Simulation summary

In the lab, unstrained Ta2O5 (Amm2) shows a band gap of 4.0 eV (powder, diffuse reflectance). Calculations on Ta2O5 in Cmmm (biaxially strained by +1.5% in the (001) plane) with r2SCAN yield a calculated smallest direct gap of 3.332 eV.
Calculations on Cu3TeS3Cl in R3m (biaxially strained by -2.4% in the (10-10) plane, cell otherwise fixed) with PBE yield a calculated smallest direct gap of 0.810 eV.
Calculations on SnSiO4 in Cmmm with HSE06@PBE yield a calculated smallest direct gap of 4.055 eV.
With HSE06@PBE, we obtain for Cd4ZnHgTe6 in Pm (+2.25% uniaxial strain along [010], other dimensions held) a calculated smallest direct gap of 1.020 eV.
Calculations on InAlAsP in Pmn2_1 with r2SCAN+D3(BJ) yield a calculated smallest direct gap of 1.799 eV.
With HSE06, we obtain for ScMg2Se3F in P-6m2 (biaxially strained by +1.5% in the (0001) plane) a calculated smallest direct gap of 2.643 eV.
Calculations on HgGe2Br6 in P-3m1 with rVV10 yield a calculated smallest direct gap of 1.731 eV.
Calculations on InScN2 in P3m1 with GW (G₀W₀@PBE) yield a calculated smallest direct gap of 2.121 eV.
In the lab, unstrained CsPbBr2Cl (alloy, Pnma) shows a band gap of 2.59 eV. Calculations on CsPbBr2Cl in P4/mmm (+1% biaxial strain in the (110) plane) with GW (G₀W₀@PBE) yield a calculated smallest direct gap of 2.340 eV.
With HSE06, we obtain for CsPbClI2 in Pmmm (at 2 GPa) a calculated smallest direct gap of 3.111 eV.
With PBE, we obtain for Ba2TiSnO6 in P4/mmm (12 GPa) a calculated smallest direct gap of 2.174 eV.
Calculations on HgZn2SeTe2 in P3m1 (+1.5% biaxial strain in the (10-10) plane) with PBEsol (remark: doubtful: the gap is so narrow that the bands may be crossed or inverted) yield a calculated smallest direct gap of 0.048 eV.